FeAl2O4 (space group I41/amd) / HSE06 / calculated band gap E_g 3.42 eV
BaAgZn (space group P-6m2) / r2SCAN / calculated band gap E_g 0.00 eV
SrCaSi (space group Pnma) / HSE06 / calculated band gap E_g 0.85 eV
ZnSn3Nb2O9 (space group Cm) / DD-r2SCANH with spin-orbit coupling / calculated band gap E_g 3.04 eV
PbIn2O5 (space group Cmcm) / HSE06 / calculated band gap E_g 1.56 eV
InGaSiTeSe (space group P3m1) / HSE06 / calculated band gap E_g 1.30 eV
Mg3Si2 (space group P4/mbm) / revTPSS / calculated band gap E_g 0.00 eV
La3NiZn3 (space group Cmcm) / r2SCAN / calculated band gap E_g 0.00 eV
Ba2LaO3 (space group Immm) / r2SCAN / calculated band gap E_g 0.00 eV
MgHfN2 (space group I41/amd) / HSE06 / calculated band gap E_g 1.78 eV
Hg4CdTeSe4 (space group R3m) / HSE06 / calculated band gap E_g 0.00 eV
YBiO3 (space group R3c) / HSE06 / calculated band gap E_g 4.47 eV; vs experiment: YBiO3 (defective fluorite-type cubic, Fm-3m): smallest direct gap 3.6 eV (film, spectroscopic ellipsometry and optical transmission)
A15 V3As (space group Pm-3n) / PBEsol / calculated band gap E_g 0.00 eV; vs experiment: band gap 0 eV (A15, a metal, no gap)
Sc3Pt2In3 (space group P-62m) / r2SCAN / calculated band gap E_g 0.00 eV
BaSm2O4 (space group Pnma) / r2SCAN+rVV10 (remark: 4f levels left out) / calculated band gap E_g 3.63 eV
Na2ZnO2 (space group P21/c) / HSE06 / calculated band gap E_g 3.14 eV